formula  space group  case  theory  result  experiment
Ga3Sb3Zr10  P-62m  -  DFT-r2SCAN  length of lattice vector a 8.319 Å; c-axis lattice parameter 5.706 Å  -
SnTa  -  (001) thin film, thickness ≈ 11 Å  DFT-PBEsol  length of lattice vector a 5.387 Å; unit cell dimension b 5.387 Å; mean NN distance 2.746 Å; thickness between the outermost atoms 9.417 Å  -
Cs2LiSb  Cmcm  Se replacing Sb, substitution level 1/8  DFT-r2SCAN  length of lattice vector a 11.69 Å; unit cell dimension b 8.817 Å; c-axis lattice parameter 6.700 Å; average nearest-neighbor distance at the 2-coordinate dopant site 2.491 Å; relative change in volume per atom -1.817 %  -
Sb4Te3  C2/m  -  rev-vdW-DF2  length of lattice vector a 7.509 Å; unit cell dimension b 4.351 Å; c-axis lattice parameter 14.03 Å; crystal density 6.409 g/cc; mean NN distance 3.032 Å; average distance from Sb to its 3 nearest neighbors 2.995 Å  -
Sc8GeAs5  I-4  -  DFT-r2SCAN  length of lattice vector a 8.179 Å; c-axis lattice parameter 8.160 Å  -
CaAl2Te4  Cccm  Ge substituting for Al, 1 in 12  DFT-r2SCAN  length of lattice vector a 6.781 Å; unit cell dimension b 11.55 Å; c-axis lattice parameter 11.54 Å; average nearest-neighbor distance at the 4-coordinate dopant site 2.731 Å; relative change in volume per atom 0.189 %  -
AlCa2Ir2  Immm  -  DFT-r2SCAN  length of lattice vector a 3.957 Å; unit cell dimension b 5.717 Å; c-axis lattice parameter 9.056 Å; crystal density 7.969 g/cc; mean NN distance 2.711 Å; average distance from Al to its 4 nearest neighbors 2.515 Å  -
cubic BaSi2  -  Na replacing Ba, substitution level 1/8  DFT-PBEsol  length of lattice vector a 6.628 Å; average nearest-neighbor distance at the 8-coordinate dopant site 3.313 Å; relative change in volume per atom -1.586 %  -
ordered In0.25Ga0.75Se0.75S0.25  R3m  Al replacing Ga (next to 1 Ga and 3 S), substitution level 1/12  r²SCAN+D3(BJ)  length of lattice vector a 3.773 Å; c-axis lattice parameter 48.59 Å; average nearest-neighbor distance at the 4-coordinate dopant site 2.373 Å; relative change in volume per atom 0.017 %  -
BiPd3  Pmma  -  DFT-r2SCAN  length of lattice vector a 9.476 Å; unit cell dimension b 5.801 Å; c-axis lattice parameter 5.027 Å; crystal density 12.70 g/cc; mean NN distance 2.867 Å; separation of the closest pair of atoms 2.850 Å  a = 9.393, b = 5.752, c = 4.954 Å (cell quoted from ICSD entry 58839, on the paper's own axes)
AlN  Fm-3m  -  DFT-r2SCAN  length of lattice vector a 4.034 Å  a = 4.045 Å (rock-salt (B1), X-ray powder diffraction)
cubic BaO3Zr  -  Ce replacing Zr, substitution level 1/7  DFT-HSE06  length of lattice vector a 4.226 Å; average nearest-neighbor distance at the 6-coordinate dopant site 2.199 Å; relative change in volume per atom 2.333 %  -
Ti6O  P-31c  C substituting for O, 1 in 6  DFT-r2SCAN  length of lattice vector a 5.109 Å; c-axis lattice parameter 9.483 Å; average nearest-neighbor distance at the 6-coordinate dopant site 2.098 Å; relative change in volume per atom 0.590 %  -
Ba2CoN2  I4/mmm  -  DFT-PBEsol  length of lattice vector a 4.015 Å; c-axis lattice parameter 12.67 Å; crystal density 5.881 g/cc; mean NN distance 2.155 Å; separation of the closest pair of atoms 1.700 Å  -
Al6Co2Ni3Rh  Amm2  Ga replacing Co (site 2 of 2), substitution level 1/4  DFT-r2SCAN  length of lattice vector a 2.927 Å; unit cell dimension b 5.815 Å; c-axis lattice parameter 17.29 Å; average nearest-neighbor distance at the 8-coordinate dopant site 2.585 Å; relative change in volume per atom 3.391 %  -
Ti4SnC2P  P-6m2  Ta substituting for Ti (site 2 of 2), 1 in 16  DFT-r2SCAN  length of lattice vector a 3.183 Å; c-axis lattice parameter 12.56 Å; average nearest-neighbor distance at the 3-coordinate dopant site 2.153 Å; relative change in volume per atom 0.231 %  -